r2SCAN predicts that BaPbSi₂O₆ (Cmcm) has a mean atomic volume of 15.7 Å3/atom. Experimentally, it has a volume of 15.51 Å³/atom (296 K, diffraction).

r2SCAN+rVV10 gives LaCuGeTe₂Se (Cmcm) a magnetic moment of 0.00 μB per atom.

r2SCAN gives CaAg₂ (Fd3̄m) a magnetic moment of 0.00 μB per atom.

r2SCAN+rVV10 predicts that MgMoTeO₆ (magnesium telluromolybdate) (P2₁2₁2) has a magnetic moment of 0.00 μB per atom.

HSE06 gives K3SbO3 (R3m) a calculated E_g^dir of 3.31 eV.

r2SCAN gives LuAlGeO₅ (Pbam) an E_f of -2.99 eV atom⁻¹.

r2SCAN gives I₂O₅ (iodine pentoxide) (Cm) a calculated band gap E_g of 2.85 eV.

r2SCAN predicts that Th₃CO (P3m1) has a mean atomic volume of 21.6 Å3/atom.